DFT results

La3EuO4Se2 [P3m1]
functional: the Hubbard-I limit (on PBEsol, with multiplets scaled to measurement)
rare-earth valence (Hubbard-I): 3
E$_{CT}$ (VB → 4f): 2.1 eV

BO$_{4}$Ta [Pmma, No. 51]
functional: r2SCAN, harmonic
r2SCAN-calculated lowest optical vibrational frequency at Γ (minus sign for imaginary modes): 51 cm-1
r2SCAN wavenumber of the highest optical mode at Γ excluding the non-analytical term: 1435 cm-1
lowest cell-doubling phonon frequency (r2SCAN, negative if imaginary): 15 cm-1
most negative vibrational frequency with the r2SCAN meta-GGA (0 if all frequencies are real): 0 cm-1
highest frequency in the r²SCAN phonon dispersion: 1644 cm-1
centre of gravity of the r²SCAN vibrational density of states: 517 cm-1

Ag$_{2}$HgP$_{2}$ [Cmcm, No. 63]
functional: r2SCAN+rVV10
bulk modulus: 67 GPa

CuNaO$_{6}$V$_{2}$ [Immm, No. 71]
functional: r²SCAN
formation enthalpy: -2.14 eV/atom

Te$_{3}$Ti [P2$_{1}$/m, No. 11]
functional: rev-vdW-DF2
mass per unit volume: 6.64 g/cm3
energy relative to competing phases: 27 meV per atom
D(E$_{F}$): 0.40 per eV per atom

LiO$_{2}$Sc [I4$_{1}$/amd, No. 141]
functional: G0W0 with the Bethe-Salpeter equation (from r2SCAN)
theoretical E$_{g}$^opt (G0W0+BSE): 6.26 eV
lowest direct exciton energy (G0W0+BSE): 6.26 eV
theoretical exciton binding energy E$_{b}$ accounted for in the optical band gap: 0.51 eV

Li$_{2}$MnS$_{2}$ [I2$_{1}$2$_{1}$2$_{1}$, No. 24]
functional: PBEsol
mass per unit volume: 2.56 g/cm3

SrCaCo2O5 [P1]
functional: r2SCAN+U
formation enthalpy: -2.11 eV/atom

Zr2TlN [P63/mmc, hexagonal]
functional: r2SCAN+rVV10
formation enthalpy: -1.17 eV/atom

Tl3TaO4 [Imm2]
functional: DD-r2SCANH with spin-orbit coupling
difference between the lowest direct and fundamental band gaps (E$_{dir}$ − E$_{g}$) in DD-r2SCANH: 0.39 eV

Ga$_{7}$Li$_{2}$ [C2/m, No. 12]
functional: r²SCAN
mass per unit volume: 4.91 g/cm3
energy relative to competing phases: -25 meV per atom
crystal binding energy relative to isolated atoms: 2.79 eV/atom

CsLiSe$_{4}$Zn$_{3}$ [R3m, No. 160]
functional: r²SCAN
atomic volume: 24.6 A^3/atom

FeO$_{2}$Rb [P2$_{1}$2$_{1}$2$_{1}$, No. 19]
functional: r²SCAN
formation enthalpy: -1.79 eV/atom

F$_{6}$Pt [R$\bar{3}$, No. 148]
functional: HSE06
Heyd–Scuseria–Ernzerhof (HSE06) energy gap E$_{g}$: 1.25 eV

Ag2CdS2 [I-42d]
functional: r2SCAN+rVV10
formation enthalpy: -0.28 eV/atom

Nb3Ru5B2 [P4/mbm]
functional: PBE
mass per unit volume: 9.95 g/cm3
energy relative to competing phases: -61 meV per atom
crystal binding energy relative to isolated atoms: 7.18 eV/atom
D(E$_{F}$): 0.22 per eV per atom